[rigid-ion Morse (force field)] alpha-AlLiO2: lowest zone-centre optic mode frequency (negative when imaginary) = 297.9 cm⁻¹
[PBE0@PBE] Zn2CdMg3O6 in Cm: calculated Eg (direct) = 3.643 eV
[revPBE] ordered Ba0.5Sr0.5ZrO3 in Imm2 (remark: doubtful): direction-averaged hole mass mh (harmonic mean) = 2.551 m₀
[MACE-MPA-0 (machine-learned potential)] Mg2Sr in P6_3/mmc: lowest zone-centre optic mode frequency (negative when imaginary) = 57.87 cm⁻¹
[MACE-MPA-0 (machine-learned potential)] Fe3MnN in P4/mmm: elastic tensor component C44 = 99.94 GPa
[PET-MAD-S 1.6 (machine-learned potential)] κ-AlCo3C in Pm-3m, +4.5% shear strain between [110] and [001]: strain energy per atom = 6.473 meV atom⁻¹, shear stress = 4.687 GPa
[revPBE] CuLiO2 in Cmcm (remark: doubtful: the gap is so narrow that the bands may be crossed or inverted): calculated VBM–CBM gap = 0.12 eV
[GW (G0W0@PBE)] TiO2 in Fd-3m: calculated Eg (direct) = 5.457 eV [experimental value: TiO2 (anatase, I41/amd): smallest direct gap = 3.5 eV]
[WC] Sc2GaAlO6 in Cm, on the lattice of In2GaAlO6: calculated Eg (direct) = 3.309 eV
[GGA-PBE] SnPd2Au in Ama2: mean density of states in a window of roughly ±0.2 eV centred on EF = 0.475 states/eV per atom
[GGA-PBEsol] Al5InN6 in P3m1, +1.8% shear strain between [0001] and [11-20]: average distance from each atom to its closest neighbor = 1.907 Å, minimum first-shell distance around N = 1.876 Å, distance from N to its farthest first-shell neighbor = 2.060 Å
[GGA-PBEsol] PdCoPtMn in P4mm (remark: not the ground state): magnetic moment per atom = 1.60 μB per atom
[MACE-MPA-0 (machine-learned potential)] Ni3Pt3Fe2 in Cmmm: volume = 13.2 A^3/atom
[DFT-LDA] L10 NiCu in P4/mmm, +0.5% uniaxial strain along [110]: lattice parameter along the a axis = 2.443 Å, lattice parameter c = 3.501 Å, density ρ = 9.716 g/cm³, average distance from each atom to its closest neighbor = 2.443 Å, minimum first-shell distance around Ni = 2.443 Å, distance from Ni to its farthest first-shell neighbor = 2.464 Å
[PBE+D3(BJ)] VPtS4 in P2/m: mean bond length between the V site and its 6 nearest neighbours = 2.376 Å
[r²SCAN] PbBeCTe in I2_12_12_1: formation energy = 0.54 eV/atom
[GGA-PBE] Ni6BSi2 in P-62m, +1% biaxial strain in the (0001) plane: lattice strain Δd/d0 of the (0001) planes = -1.631 %
[PET-MAD-S 1.6 (machine-learned potential)] baddeleyite-type NbNO, -1.5% uniaxial strain along [001]: volume = 10.7 A^3/atom [experimental value: unstrained NbNO (P21/c): volume = 10.65 Å³/atom (diffraction)]
[DFT-LDA] Hf3S5Se, ultrathin sheet: direction-averaged hole mass mh (harmonic mean) = 0.221 m₀
[GGA-PBE] Mg4CdTe5 in R3m: volume = 34.8 A^3/atom
[GGA-PBE] ordered RuGe0.5Si0.5 in P2_1: calculated VBM–CBM gap = 0.16 eV [experimental value: RuGe0.5Si0.5 (alloy, P213): band gap = 0.2 eV (electrical transport)]
[rev-vdW-DF2] Si2O3H2 in R-3, -1.2% uniaxial strain along [0001]: volume = 12.4 A^3/atom [experimental value: unstrained Si2O3H2 (R-3): volume = 13.20 Å³/atom (diffraction)]
[GGA-PBEsol] Sr4As2O in I4/mmm: calculated Eg (direct) = 1.132 eV
[r²SCAN] ordered AlP0.5As0.25Sb0.25 in P-42m: density ρ = 3.289 g/cm³, average distance from each atom to its closest neighbor = 2.441 Å, lattice parameter along the a axis = 5.696 Å, lattice parameter c = 5.704 Å, mean bond length between the Al site and its 4 nearest neighbours = 2.470 Å
[GGA-PBE] Ni2TmB2C in I4/mmm: mean density of states in a window of roughly ±0.2 eV centred on EF = 1.358 states/eV per atom, spin polarisation near the Fermi level = -78.15 %, maximum spin magnetic moment on a single atom = 1.422 μB
[SevenNet-0 (machine-learned potential)] BaGaBO3F2 in P-62c, on the lattice of BaAlBO3F2: elastic tensor component C44 = 33.97 GPa
[PBE+D3(BJ)] Ge3S4Se2 in P-3m1 (remark: without LO-TO splitting): highest-frequency Γ mode without LO–TO splitting = 388 cm⁻¹
[PET-MAD-S 1.6 (machine-learned potential)] B1 SrTe: volume = 37.4 A^3/atom
[GGA-PBEsol] Co2Ni2GeSi3 in Pm, +1% uniaxial strain along [001]: distance from Si to its farthest first-shell neighbor = 2.663 Å, mean strain normal to the load axis = -0.372 %
[GFN1-xTB (tight binding)] GeSi3C3Sn in P3m1, at 6 GPa: mean density of states in a window of roughly ±0.2 eV centred on EF = 0.121 states/eV per atom
[r²SCAN] ScLaO3 in R-3c, on the lattice of LaLuO3: average distance from each atom to its closest neighbor = 2.224 Å, mean bond length between the Sc site and its 6 nearest neighbours = 2.178 Å
[GGA-PBE] Al2Ba3Si2 in Immm, +3% biaxial strain in the (010) plane: mean density of states in a window of roughly ±0.2 eV centred on EF = 0.463 states/eV per atom